First-principles data

Calculations on hematite (Fe2O3) with DFT (r2SCAN) yield an energy required to separate the solid into free neutral atoms of 5.26 eV per atom. In experiments on it, the cohesive energy is 4.97 eV per atom (rhombohedral, atomization enthalpy at 298 K, thermochemical cycle).
Calculations on orthorhombic Mo2BC in Cmcm with rVV10 yield a bulk elastic modulus of 305 GPa.
Calculations on hexagonal Be in P6_3/mmc with hybrid DFT (HSE06) yield a V/N of 7.9 A^3/atom. As measured, it has a volume of 8.11 Å³/atom (diffraction).
Calculations on rhombohedral Sr3Cr2O8 in R-3m with revPBE yield a calculated energy gap of 0.00 eV.
With revPBE, we obtain for CaC2-type LuC2 in I4/mmm an a-axis lattice constant of 3.602 Å and a c lattice constant of 6.071 Å. When it is measured, a = 3.563, c = 5.964 Å (CaC2 type, 297 K, neutron diffraction).
With PBE+D3, we obtain for monoclinic Y2Mo4O15 in P2_1/c (remark: D3 may have made this false) a formation energy of -2.45 eV per atom.
With DFT (LDA), we obtain for KY(TeO3)2 in Pnma an a-axis lattice constant of 13.081 Å, a b lattice parameter of 6.008 Å and a c lattice constant of 8.045 Å. In experiments on KY(TeO3)2 (Pnma), a = 13.563, b = 5.991, c = 8.56 Å (298 K, diffraction, on the paper's own axes).
With HSE06+D3, we obtain for orthorhombic Sr(N3)2 in Fddd a formation energy of -0.18 eV per atom. When it is measured, the formation enthalpy is 7.2 kJ/mol (298 K).
Calculations on orthorhombic HfAu3 in Pmmn with r2SCAN+rVV10 yield an energy required to separate the solid into free neutral atoms of 5.05 eV per atom.
With AM05, we obtain for monoclinic Cu2GeS3 in Cc a G (polycrystalline average) of 36.7 GPa, a polycrystalline elastic modulus E of 95.9 GPa, a ν_iso of 0.305, a single-crystal elastic constant C11 of 145 GPa, a single-crystal elastic constant C12 of 56.8 GPa and a single-crystal elastic constant C13 of 47.7 GPa.
With HSE06, corrected for spin-orbit coupling, we obtain for A15 Nb3Sn in Pm-3n a formation energy of -0.27 eV per atom. Experimentally, NbSn0.3333 (alloy, Pm-3n) has a formation enthalpy of -21.59 kJ/mol, or -0.1678 eV/atom (298 K, Knudsen effusion mass spectrometry at high temperature).
Calculations on orthorhombic Ag2Nb(S2)(P2S6) in Pnma (at the r2SCAN geometry) with CAM-B3LYP yield a calculated min. direct gap of 5.63 eV.